First-principles data

UAuGa (P63/mmc) / PBEsol+D3(BJ)-ATM / calculated band gap: 0.00 eV
CoCu6 (R-3) / HISS / calculated band gap: 0.00 eV
Bi6Se4S2Te3 (P-1) / PBE0 / calculated band gap: 2.25 eV
chalcopyrite AgAlS2 (I-42d), -1% biaxial strain in the (100) plane / B1WC / calculated band gap: 3.03 eV; vs expt.: unstrained AgAlS2 (I-42d): band gap 3.13 eV (single crystal, room-temperature gap)
Cu2SiSe3 (Cm), Cm ordering / r²SCAN / calculated band gap: 0.00 eV
Pb3SrTa2S9 (P-3m1) / evGW@r2SCAN / calculated band gap: 1.60 eV
In3Al4P4As3 (R3m), under 1.5 GPa pressure / LAK / calculated band gap: 1.28 eV
tin monocarbide (SnC) (R3m) / HSE / calculated band gap: 1.74 eV